{"formula": "rutile VO2", "xc": "LAK", "average DOS within approximately ±0.4 eV of the Fermi level [states/eV per atom]": 0.432, "electron spin polarization in an energy window around EF [%]": 99.87, "highest spin magnetic moment among all atomic sites [Bohr magnetons]": 1.125}
{"formula": "Al2LaSbO6", "sg": "P4/mmm", "case": "1 + 1 superlattice", "xc": "PBEsol+D3(BJ)", "electron band mass [m0]": 0.40}
{"formula": "Ga2TeSe", "case": "2D sheet, two layers, parallel, Se over Te", "xc": "PBE+D3", "calculated energy gap [eV]": 1.01}
{"formula": "SnSSe", "case": "2D sheet, two layers, turned 180°, Se over Se", "xc": "PBEsol+D3(BJ)+SOC", "remark": "doubtful", "IP [eV]": 6.20}
{"formula": "Sb2SeTe2", "case": "2D sheet", "xc": "PBE+D3(BJ)", "a-axis length [Å]": 4.160, "mean NN distance [Å]": 2.947, "thickness d from the bottommost to the topmost atom [Å]": 7.286}
{"formula": "MgHgTe2", "sg": "P3m1", "xc": "SevenNet-0+D3(BJ) (machine-learned potential)", "bulk modulus [GPa]": 40}
{"formula": "TaNbAsP", "sg": "Pm", "case": "2 + 2 superlattice", "xc": "WC", "average DOS within approximately ±0.4 eV of the Fermi level [states/eV per atom]": 0.245}
{"formula": "InS", "case": "sheet, two layers, parallel, S over S", "xc": "optB88-vdW", "calculated minimum vertical band gap [eV]": 1.291}
{"formula": "TiVCo4Sn2", "sg": "P4/mmm", "case": "1 + 1 superlattice", "xc": "DFT-LDA", "net spin moment [μB/atom]": 0.51}
{"formula": "Mg2TlInH6", "sg": "P4/mmm", "case": "1 + 1 superlattice", "xc": "r²SCAN", "remark": "doubtful: the gap is so narrow that the bands may be inverted", "mh* (harmonic average over directions) [m0]": 0.256}
{"formula": "MgZnSn2Se4", "sg": "Pm", "case": "2 + 2 superlattice", "xc": "GGA-PBEsol", "theoretical density [g/cm^3]": 5.019, "mean NN distance [Å]": 2.574, "a-axis length [Å]": 4.059, "unit-cell parameter b [Å]": 4.214, "cell length c [Å]": 24.88, "∠(a, c) of the conventional cell [deg]": 90.88}
{"formula": "Hf2Zr2CN3", "sg": "Cm", "case": "4 + 4 superlattice", "xc": "r²SCAN", "volume per atom [Å3/atom]": 12.0}
{"formula": "In2GaAlAs4", "sg": "Cm", "xc": "PBE+D3", "calculated energy gap [eV]": 0.15}
{"formula": "HfTiN", "sg": "Pmn2_1", "xc": "PET-MAD-S 1.6 (machine-learned potential)", "E_form [eV per atom]": -1.40}
{"formula": "ScInO3", "sg": "P6_3/mmc", "xc": "GGA-PBEsol", "volume per atom [Å3/atom]": 12.8}
{"formula": "CuGeO2", "sg": "P3m1", "xc": "DFT-LDA", "net spin moment [μB/atom]": 0.00}
{"formula": "Cu2InGaO4", "sg": "P-3m1", "case": "1 + 1 superlattice", "xc": "DFT-LDA", "electron band mass [m0]": 0.46}
{"formula": "BiScO3", "sg": "R3m", "xc": "r²SCAN", "mh* (harmonic average over directions) [m0]": 1.652}
{"formula": "TiS2", "case": "sheet", "xc": "MACE-MPA-0 (machine-learned potential)", "remark": "doubtful: it includes the strain energy of another functional's geometry", "E_form [eV per atom]": -1.28}
{"formula": "LiLaCdSbAs", "sg": "Pmmm", "case": "1 + 1 superlattice", "xc": "rSCAN", "average DOS within approximately ±0.4 eV of the Fermi level [states/eV per atom]": 0.346}
{"formula": "MoTe2", "case": "2D sheet, two layers, turned 180°, Te over a hollow", "xc": "DFT-LDA", "electron affinity χ [eV]": 4.08}
{"formula": "VCoCuAl", "sg": "P4mm", "xc": "PET-OMat-S (machine-learned potential)", "E_form [eV per atom]": -0.22}
{"formula": "B1 CrN", "xc": "GGA-PBE", "remark": "not the ground state", "average DOS within approximately ±0.4 eV of the Fermi level [states/eV per atom]": 0.964, "electron spin polarization in an energy window around EF [%]": 53.44, "highest spin magnetic moment among all atomic sites [Bohr magnetons]": 2.083, "expt.": "ordered moment 2.4 μB (for Cr, in the orthorhombic phase below the Néel point, by neutron diffraction)"}
{"formula": "SnZnSe2", "case": "2D sheet", "xc": "PBE+D3", "remark": "doubtful", "electron affinity χ [eV]": 4.86}